Formula & Symmetry & Case & Functional & Result & measured \\
\hline
CuMnVO$_4$ & Pnma & - & r2SCAN+U+rVV10 & formation enthalpy -1.84 eV/atom & - \\
MnFe$_2$CoPt$_4$ & P4/mmm & - & r²SCAN & volume 14.0 A^3/atom & - \\
Sr$_2$WO$_4$S & Pna2$_1$ & - & r²SCAN & formation enthalpy -2.65 eV/atom & - \\
KFeO$_2$ & I$\bar{4}$2d & - & r2SCAN+U & bulk modulus K 60 GPa & - \\
MoN & Pnma & non-spin-polarized & r²SCAN & modulus of rigidity (G) 223 GPa; modulus of elasticity in tension 551 GPa & MoN (P63mc): shear modulus = 190 GPa (ultrasonic sound velocities) \\
Sr$_2$RuIO$_6$ & Pmn2$_1$ & - & r²SCAN & maximum local magnetic moment 0.86 μB; μ_0M_s 0.00 T; energy change from FM to the most stable non-FM ordering -3 meV per magnetic atom & - \\
HfMoMnCo$_3$Zn$_2$ & Pmm2 & - & r²SCAN & volume 13.4 A^3/atom & - \\
RbLiGe2Te3 & P63/m & no spin & r2SCAN+rVV10 & formation enthalpy -0.49 eV/atom & - \\